Computed values

formula & space group & system & measured & method & remark & result \\
\hline
Ti₂NbVN₄ & R3m & - & - & MACE-MPA-0 (machine-learned potential) & without LO-TO splitting & highest optical phonon frequency at Γ 554 cm^-1 \\
ordered Ge₀.₂Si₀.₈C & I-4m2 & - & - & HSE06 & - & calculated smallest valence-to-conduction band gap at the same k-point 2.490 eV \\
MnZnSe₂ & P3m1 & -0.8% biaxial strain parallel to (11-20) & - & PBEsol & - & cell volume per atom 23.3 Å3/atom \\
GaAlN2 & P3m1 & - & - & PW91 & - & calculated smallest valence-to-conduction band gap at the same k-point 2.629 eV \\
Li₂InPTe & P4/mmm & - & - & PET-OMat-S (machine-learned potential) & - & cell volume per atom 22.0 Å3/atom \\
ordered CuI₀.₂₅Cl₀.₇₅ & P-43m & -1% biaxial strain parallel to (111) & - & GFN1-xTB (tight binding) & without LO-TO splitting & highest optical phonon frequency at Γ 244 cm^-1 \\
alpha-magnesium sulfate & - & +3.6% shear, axes [010] and [100] & - & PBE & - & E_strain 1.966 meV/atom; shear stress τ 1.516 GPa \\
3C-SiC & F-43m & +3% shear strain between [001] and [110] & - & MEAM (force field) & - & E_strain 3.945 meV/atom; shear stress τ 4.071 GPa \\
NbW₃ & Cmmm & - & - & PBEsol & - & cell volume per atom 16.1 Å3/atom \\
LiCuIn₂Se₄ & I-4 & -1.5% biaxial strain parallel to (001) & unstrained LiCuIn2Se4 (alloy, I-42d): band gap 1.5 eV & PBEsol & - & calculated smallest valence-to-conduction band gap at the same k-point 0.425 eV \\
InAl₂F₉ & P4/mmm & pressurized to 3 GPa & - & MACE-MPA-0 (machine-learned potential) & - & cell volume per atom 14.1 Å3/atom \\
bcc iron & - & - & bulk modulus 168 GPa (α, 300 K) & optB88-vdW & - & bulk elastic modulus 204 GPa \\
NbWSe₄ & P-3m1 & - & - & r2SCAN+D3(BJ) & - & a-axis lattice constant 3.375 angstrom; cell length c 25.88 angstrom; density ρ 7.708 g/cc; mean NN distance 2.562 angstrom; shortest Nb nearest-neighbour distance 2.579 angstrom; longest Nb bond length in the first coordination shell 2.580 angstrom \\
W₂MoO₉ & Cmmm & - & - & PET-MAD-S 1.6 (machine-learned potential) & - & softest optical mode frequency at q = 0 (negative if unstable) -353.4 cm^-1 \\
NbZrTi₂Si₄ & Pm & - & - & PBEsol & - & density ρ 5.287 g/cc; mean NN distance 2.505 angstrom; a-axis lattice constant 5.072 angstrom; length of lattice vector b 3.676 angstrom; cell length c 6.606 angstrom; β (conventional cell) 90.67 ° \\
CaSnF4 & P4/nmm & - & - & PBE+D3(BJ) & - & cell volume per atom 15.2 Å3/atom \\
PZT 50/50 (Pb₂ZrTiO₆) & P2₁/c & - & - & PBEsol & without LO-TO splitting & highest optical phonon frequency at Γ 791 cm^-1 \\
TiWCo₆ & P4/mmm & +1.5% biaxial strain parallel to (001) & - & PBE & - & a-axis lattice constant 5.133 angstrom; cell length c 3.537 angstrom; density ρ 10.43 g/cc; mean NN distance 2.530 angstrom; shortest Ti nearest-neighbour distance 2.543 angstrom; longest Ti bond length in the first coordination shell 2.567 angstrom \\
CrMoN₂ & Pmm2 & -1% biaxial strain parallel to (001) & - & PBE & - & longest Cr bond length in the first coordination shell 2.082 angstrom; ε⊥ (normal to the (001) plane) 0.612 % \\
Ta5W3 & Im-3m & - & - & EAM (force field) & - & bulk elastic modulus 229 GPa \\
TiW2NbC4 & Pmm2 & - & - & PBEsol & - & ΔEf -0.19 eV/atom \\
vacancy-ordered double perovskite rubidium hexabromostannate & Fm-3m & (110) biaxial strain, ε∥ = +1%, ε⊥ = 0 & - & PBE & - & conduction-band effective mass 0.41 m0 \\
LiCdAuSn & F-43m & - & - & r2SCAN+rVV10 & - & density of states within about 0.2 eV of the Fermi energy 0.225 states/eV per atom; average vF 10.90 10⁵ m/s \\
quartz-type germanium dioxide & - & -1% biaxial strain parallel to (10-10) & - & PBE & - & E_strain 0.986 meV/atom; ⟨σ∥⟩ (tension positive) -0.851 GPa \\
Sr₃NCl₃ & Pm-3m & - & - & PET-OMat-S+D3(BJ) (machine-learned potential) & - & cell volume per atom 26.4 Å3/atom \\
vanadium dioxide(B) & C2/m & - & - & PBE & - & density of states within about 0.4 eV of the Fermi energy 0.413 states/eV per atom; spin polarization near the Fermi level 92.35 %; largest on-site spin moment 0.897 Bohr magnetons \\
MgPbS₂ & P-4m2 & - & - & WC & doubtful: the cell is unstable against strain in DFT & elastic modulus C11 58.21 GPa; elastic modulus C12 33.85 GPa; elastic modulus C13 43.83 GPa; elastic modulus C33 55.97 GPa; elastic modulus C44 -17.37 GPa \\
Pd2SeTe & P-6m2 & +1% biaxial strain in the (0001) plane & - & PET-MAD-S 1.6 (machine-learned potential) & without LO-TO splitting & highest optical phonon frequency at Γ 173 cm^-1 \\
ordered Sn₀.₅Si₀.₅Se₂ & P2 & - & - & MACE-MPA-0 (machine-learned potential) & - & ΔEf -0.30 eV/atom \\
VS2 & - & sheet & - & PBEsol & without LO-TO splitting & highest optical phonon frequency at Γ 431 cm^-1 \\
Co2ZrSi2 & I4/mmm & - & - & PET-OMAD-S (machine-learned potential) & - & cell volume per atom 13.1 Å3/atom \\
Mn2AuZn & P4/mmm & - & - & PBE & - & cell volume per atom 15.2 Å3/atom \\